Within v2-sregTM, the point defect Cl_{O} (4-fold site) in PtCuCaO4 [Imma, orthorhombic] (site fraction 1/16) is found to have a net spin magnetisation per cell of 3 μB and a maximum local spin moment of 0.509 μB.
When Cu3Pt (Pm-3m) is measured, the formation enthalpy is -43.19 kJ/mol (powder, direct synthesis calorimetry). Within WC, Cu3Pt [I4/mmm, tetragonal] (remark: doubtful: it includes the strain energy of another functional's geometry) is found to have an E_f of -0.11 eV atom⁻¹.
Within OFR2, AuMn2C [R-3m, rhombohedral] is found to have a near-Fermi-level density of states (DOS, window half-width ≈ 0.4 eV) of 0.471 states/eV per atom, a spin polarisation of the electronic states near the Fermi level of -40.86 % and a maximum local spin moment of 2.800 μB.
Within rev-vdW-DF2, PtSn2NbTe2Se6 [P-1, triclinic] (remark: doubtful: the cell and its end members may not have kept one structure) is found to have a formation energy referenced to the P2/m phases of NbSn2PtTe8 and NbSn2PtSe8 of 4.730 meV per atom.
Within rVV10, the point defect Nb_{Mo} in CuPt2Mo [P4/mmm, tetragonal] (site fraction 1/8) (remark: doubtful: it includes the strain energy of another functional's geometry) is found to have a substitution energy of -0.90 eV.
Ca4PdAu2Ag [R-3m] was studied in HSE06 hybrid DFT, where its computed electronic band gap equals 0.00 eV.
Within r2SCAN meta-GGA, the (110) surface of CaCuBi [F-43m] (11.6 Å film) is found to have a near-Fermi-level density of states (DOS, window half-width ≈ 0.2 eV) of 0.066 states/eV per atom.
The point defect Zn_{Al} in C11b AlCr2 [I4/mmm, tetragonal] (site fraction 1/9) was studied in DFT (PBEsol), where its near-Fermi-level density of states (DOS, window half-width ≈ 0.4 eV) equals 0.778 states/eV per atom.
Te substituting for Se (site 2 of 5) in Zr2Sn2S3Se5 [P3m1] (1 in 20) was studied in DFT-LDA (remark: doubtful: it includes the strain energy of another functional's geometry), where its substitution energy equals 0.86 eV.
Within r2SCAN meta-GGA, C substituting for N (next to 2 In, 2 Sc and 2 Y) in YSc4In3N8 [C2/m] (1 in 16) is found to have a lattice parameter a of 21.47 Å, a unit-cell edge length b of 3.276 Å, a c lattice constant of 5.643 Å, an average distance from the dopant site to its 6 nearest neighbors of 2.348 Å and a relative change in mean atomic volume of 0.733 %.
Sr4Pt2Cu6PbAs7 [C2] (close pair) was studied in DFT (PBEsol), where its near-Fermi-level density of states (DOS, window half-width ≈ 0.4 eV) equals 0.372 states/eV per atom.
Within DFT (PBEsol), In6Ga2Sb5PAs2 [Cm, monoclinic] is found to have a formation energy referenced to the Pm phases of GaIn3P3As and GaIn3Sb3As of 15.44 meV per atom.
Ta2NbWC3 [R3m] was studied in r2SCAN meta-GGA, where its lattice parameter a equals 3.105 Å and its c lattice constant equals 30.26 Å.
Within HSEsol, Zn2CuRu(10-10) [R-3m, rhombohedral] (7.7 Å thick film) is found to have a near-Fermi-level density of states (DOS, window half-width ≈ 0.2 eV) of 0.396 states/eV per atom.
A film, in (10-10) orientation, of Al6PdLa2 (approximately 10 Å thick, indexed in the ordered unit cell, with Zn on the outermost Al sites) was studied in MS0, where its computed electronic band gap equals 0.00 eV.
The (010) surface of AgBi2O3F [P21/m] (3.5 Å film) was studied in r2SCAN meta-GGA, where its E_vac − E_VBM equals 5.04 eV.